Computed values

When AlNiGe (F-43m) is calculated with SevenNet-l3i5 (machine-learned potential), the volume is 15 Å³/atom.
We ran r2SCAN on WNb2Al9 (Fmmm) and found that its volume is 15 Å³/atom.
When BiLaNa2Se4 (P2/m) is calculated with r2SCAN, the volume is 28 Å³/atom.
We ran r2SCAN on ZnNa2O2 (R-3m) (remark: doubtful: two programs disagree under PBEsol) and found that its volume is 15 Å³/atom.
We ran LDA on LiNaCs2Se2 (P-4m2) and found that its volume is 29 Å³/atom.
We ran r²SCAN+SOC on Au3BaSi (R3m) and found that its volume is 23 Å³/atom.
When Al3NiRh2 (P4/mmm) is calculated with r2SCAN, the volume is 13 Å³/atom.
Experiment gives BeO (P63mc) a volume of 6.90 Å³/atom (diffraction). When BeO (beryllium monoxide) (I4/m) is calculated with PET-MAD-S 1.6 (machine-learned potential), the volume is 8 Å³/atom.
We ran PBEsol on CaMg3Rh4N4 (I4/mmm) and found that its volume is 13 Å³/atom.
We ran rMS-RPBEl on Al2GaN3 (P-3m1) and found that its volume is 9 Å³/atom.
When Al4FeMn3 (P4/mmm) is calculated with PBEsol, the volume is 12 Å³/atom.
When Rh3K3TeSe5 (Cm) is calculated with r2SCAN, the volume is 24 Å³/atom.